Within r²SCAN+U+rVV10, thallium indium chromium chloride (TlIn$_2$CrCl$_6$) [#14] is found to have a μ_Cr of 2.74 μ_B. Within r2SCAN meta-GGA, europium lutetium sulfide (EuLu$_2$S$_3$) [#164] is found to have a μ_Eu of 6.79 μ_B. Within r2SCAN meta-GGA, Ni5Pt2 [C2/c] is found to have a μ_Pt of 0.35 μ_B. Ba2ZnSnN [P21/m] was studied in r²SCAN+rVV10, where its μ_Sn equals 0.07 μ_B and its μ_N equals 0.03 μ_B. Within r2SCAN meta-GGA, intermetallic YMnFe$_4$ [#216] is found to have a μ_Y of -0.34 μ_B, a μ_Mn of 3.93 μ_B and a μ_Fe of 2.67 μ_B. barium europium tungsten oxide (Ba$_2$EuWO$_6$) [#148] was studied in r2SCAN meta-GGA, where its μ_Eu equals 6.44 μ_B and its μ_W equals 0.14 μ_B. In experiments on AlTaCo2 (Fm-3m), the ordered moment is 0.75 μB (for Co). L21 AlTaCo$_2$ was studied in r2SCAN meta-GGA, where its μ_Co equals 1.18 μ_B and its μ_Ta equals -0.09 μ_B. Within r²SCAN+rVV10, sodium uranium plutonium selenide (Na$_2$UPu$_2$Se$_6$) [#12] is found to have a μ_U of 2.03 μ_B and a μ_Pu of 4.81 μ_B. Within r²SCAN+rVV10, Ba$_4$Sb$_2$N [#139] is found to have a μ_N of 0.67 μ_B. Within r²SCAN+rVV10, CrSAt [#59] is found to have a μ_Cr of 2.81 μ_B, a μ_S of -0.10 μ_B and a μ_At of -0.05 μ_B. cesium sodium gadolinium iodide (Cs$_2$NaGdI$_6$) [#225] was studied in r²SCAN+rVV10, where its μ_Gd equals 7.00 μ_B. Within r2SCAN meta-GGA, intermetallic Co$_{25}$Al$_4$ [#217] is found to have a μ_Al of -0.06 μ_B. thallium neptunium vanadium sulfide (Tl$_3$NpV$_2$S$_6$) [#12] was studied in r2SCAN meta-GGA, where its μ_Np equals 3.16 μ_B. RbKVCl6 [C2] was studied in r²SCAN+U+rVV10, where its μ_V equals 0.98 μ_B. Within r2SCAN meta-GGA, Ti5FeCo4 [P4/mmm] is found to have a μ_Fe of 1.47 μ_B. Within r2SCAN meta-GGA, Sc2ZrZn5 [I4/mmm] is found to have a μ_Sc of 0.16 μ_B. Na5AmO4 [Immm] was studied in r2SCAN meta-GGA, where its μ_Am equals 5.43 μ_B. potassium americium selenide (KAmSe$_2$) [#166] was studied in r²SCAN+rVV10, where its μ_Am equals 6.01 μ_B and its μ_Se equals -0.14 μ_B. Within r²SCAN+U, sodium cerium yttrium fluoride (Na$_2$CeYF$_8$) [#119] is found to have a μ_Ce of 0.95 μ_B. Within r2SCAN meta-GGA, potassium lithium zinc fluoride (K$_2$LiZn$_3$F$_{12}$) [#166] is found to have a μ_Zn of 0.29 μ_B. intermetallic Zr$_3$Fe$_2$Rh [#123] was studied in r2SCAN meta-GGA, where its μ_Fe equals 1.70 μ_B and its μ_Rh equals -0.04 μ_B. intermetallic TiNi$_4$Rh [#191] was studied in r2SCAN meta-GGA, where its μ_Ti equals -0.22 μ_B, its μ_Ni equals 0.46 μ_B and its μ_Rh equals 0.18 μ_B. Within r²SCAN+U+rVV10, cesium copper cobalt bromide (CsCuCoBr$_5$) [#2] is found to have a μ_Co of 2.56 μ_B. copper iron chromium oxide (CuFeCr$_2$O$_7$) [#1] was studied in r²SCAN+U, where its μ_Cu equals 0.63 μ_B and its μ_Fe equals 3.88 μ_B.